formula  symmetry  observed  theory  refractive index n  birefringence
rock-salt PbTe  Fm-3m  refractive index 5.5 (infrared, over 3.5-40 um)  r2SCAN, of the electrons alone  4.843  0.000
NaOCN  R3m, #160  refractive index 1.629 (powder, at 589 nm, along c, grain immersion)  r2SCAN, of the electrons alone, at long wavelengths  1.463  0.244
Ra2HfO4  I4/mmm, #139  -  r2SCAN, of the electrons alone, at long wavelengths  2.025  0.001
Ba2BC2N2(CN)  Cm, #8  -  r2SCAN, of the electrons alone, at long wavelengths  2.291  0.849